Crystal; Symmetry; System; Method; Remark; Result; experimental value
Nd2O2S; P-3m1; -; PBEsol+SOC; -; "largest single-site spin moment (m_max) 2.778 Bohr magnetons; maximum absolute local orbital moment 2.074 Bohr magnetons"; -
Pt3W(100); Pmmn; 4.5 Å thick film; EAM (force field); -; E_surf 1.97 J m⁻²; -
ScCuGe; P31m; Sn substituting for Ge (next to 3 Cu and 6 Sc), 1 in 9; DFT-LDA; -; DOS within ~0.4 eV of E_F 0.251 states/eV per atom; -
BaCdS2(001); Pnma; 6.9 Å thick film; r2SCAN meta-GGA; -; conduction band minimum below the vacuum level 3.59 eV; -
In2Te3; R-3c; -; BLYP; -; calculated bandgap 0.00 eV; In2Te3 (F-43m): band gap = 1.2 eV
GaNi3RuY4; Cm; -; MACE-MPA-0 (machine-learned potential); -; "polycrystalline transverse sound velocity 2.175 km s⁻¹; Debye temperature (elastic) 267.6 K"; -
Ge2Hf2Pd(100); P4/mbm; 6.5 Å thick film; DFT (PBEsol); -; WF 3.77 eV; -
Ag4Ba3La(110); P4/mmm; 5.6 Å thick film; HSE06 hybrid DFT; -; DOS within ~0.2 eV of E_F 0.690 states/eV per atom; -
Pb2Cl5F; I4mm; -; HSE06 hybrid DFT; -; CBM effective mass 0.38 m0; -
AuZn2Zr(110); Fm-3m; 6.7 Å thick film; TM; doubtful: it includes the strain energy of another functional's geometry; E_surf 1.65 J m⁻²; -
Ba2TiRuO6; P4/mmm; N substituting for O (next to 2 Ru), 1 in 18; r2SCAN meta-GGA; -; "unit cell dimension a 3.973 Å; c lattice constant 8.072 Å; mean dopant-site bond length (CN = 2) 1.813 Å; lattice volume change on a per-atom basis 0.143 %"; -
GeMnSc; P-62m; -; PBEsol+DMFT; -; "largest long-lived d-shell local moment in the paramagnetic state 2.426 Bohr magnetons; largest unscreened (instantaneous) d-shell local moment 2.926 Bohr magnetons"; -
O6SnSr2Zr(010); P21/c; 5.8 Å thick film; HSE06 hybrid DFT; -; E_surf 1.12 J m⁻²; -
AsCu3Pd4; I4/mmm; Ge_As, 1 out of 4; HSE06 hybrid DFT; -; DOS within ~0.4 eV of E_F 0.283 states/eV per atom; -
MoPt7; I4/mmm; v_Pt^{×} (next to 12 Pt), supercell of 40 atoms; r²SCAN+SOC; -; DOS within ~0.4 eV of E_F 1.060 states/eV per atom; -
AgAlSe2; P42/m; -; DFT-LDA; -; calculated bandgap 2.46 eV; AgAlSe2 (I-42d): band gap = 2.55 eV